Calculated properties

compound & symmetry & case & method & remark & magnetic moment per atom [Bohr magnetons per atom] & measured \\
\hline
ScVBr$_6$ & P$\bar{3}$1m, no. 162 & +2% uniaxial strain along [1-100] & DFT (LDA) & - & 0.2 & - \\
Sb2V2P3Cl3 & Pmm2 & at 2 GPa & DFT-PBEsol & - & 0.4 & - \\
MnRhCd$_2$ & Fm$\bar{3}$m, no. 225 & - & TPSS & - & 1.0 & - \\
ZnFeSe$_2$ & P$\bar{4}$m2, no. 115 & on the lattice of MnFeSe2 & DFT-PBE & - & 0.7 & - \\
FeNi$_5$ & P$\bar{3}$m1, no. 164 & - & DFT-r2SCAN & - & 1.1 & - \\
HfNi$_5$ & F$\bar{4}$3m, no. 216 & - & SCAN & doubtful & 0.3 & - \\
KCr$_2$TiF$_{11}$ & C2/m, no. 12 & - & PBE+U & - & 0.4 & - \\
RuCoH$_3$ & Cmcm, no. 63 & - & rSCAN & - & 0.5 & - \\
MnAuNiGe & F$\bar{4}$3m, no. 216 & - & DFT-r2SCAN & - & 1.1 & - \\
LiTiV2O6 & Cm & -0.8% biaxial strain in the (100) plane & DFT-PBEsol & - & 0.3 & - \\
MnHI & P63/mmc & - & DFT-PBE & - & 1.7 & - \\
KBaFe$_4$As$_4$ & C2/m, no. 12 & - & RPBE & - & 0.2 & - \\
Mg$_3$NiRhO$_6$ & R$\bar{3}$c, no. 167 & - & PBE+U & - & 0.1 & - \\
BaFeO3 & Pm-3m & +0.75% shear strain between [001] and [110] & DFT-r2SCAN & - & 0.8 & unstrained BaFeO3 (cubic perovskite, Pm-3m): saturation moment per atom = 0.7 μB (powder, in a saturating field, magnetisation) \\
CsKFe$_4$As$_4$ & Cmmm, no. 65 & -1.5% uniaxial strain along [100] & DFT-PBE & - & 0.3 & - \\
MgCoO$_2$ & Pmc2$_1$, no. 26 & -2.25% biaxial strain in the (001) plane, other dimensions held & DFT-PBEsol & - & 0.0 & - \\
Sr$_2$Fe$_2$Ni$_5$F$_{18}$ & P$\bar{1}$, no. 2 & - & DFT-r2SCAN & - & 0.2 & - \\
HfVS$_4$ & P$\bar{3}$m1, no. 164 & -3.6% biaxial strain in the (0001) plane & DFT (LDA) & doubtful & 0.1 & - \\
inverse spinel Fe$_3$O$_4$ & - & +1.6% biaxial strain in the (001) plane & DFT-r2SCAN & - & 0.6 & unstrained Fe3O4 (Fd-3m): saturation moment per atom = 0.586 μB (approximate) \\
Fe$_3$Co$_2$Pt & P4/mmm, no. 123 & - & WC & - & 2.0 & - \\
CoPdGeSi & Pmm2, no. 25 & on the lattice of CoNiGeSi & WC & - & 0.0 & - \\
MnFeAs & P4/nmm, no. 129 & +3% uniaxial strain along [110] & DFT-PBE & - & 0.0 & - \\
BaSrCo4O8 & Imm2 & - & PBE+U & - & 0.0 & - \\
CdMnSe2 & Cm & +1.6% biaxial strain in the (010) plane & DFT-PBEsol & - & 0.0 & - \\
Li$_2$NbOsO$_6$ & R3, no. 146 & -2.4% biaxial strain in the (0001) plane, other dimensions held & DFT-PBEsol & - & 0.1 & - \\
Fe$_3$TeO$_6$ & R$\bar{3}$, no. 148 & - & LAK & not the ground state & 1.2 & - \\
orthorhombic ordered K$_{0.5}$Rb$_{1.5}$NiO$_{2}$ & Amm2, No. 38 & - & DFT-PBE & - & 0.4 & - \\
MgCr$_2$O$_4$ & I4$_1$/amd, no. 141 & - & DFT (LDA) & - & 0.0 & - \\
ThNi$_2$ & Fd$\bar{3}$m, no. 227 & on the lattice of ThIr2 & DFT-r2SCAN & - & 0.0 & - \\
NaV2TiF11 & C2/m & - & PBE+U & - & 0.0 & - \\
ZrNi$_2$Cu$_5$Al$_5$ & Imm2, no. 44 & - & DFT-PBE & - & 0.0 & - \\
Cu$_6$FeGeS$_8$ & F$\bar{4}$3m, no. 216 & at 10 GPa & DFT (LDA) & - & 0.0 & - \\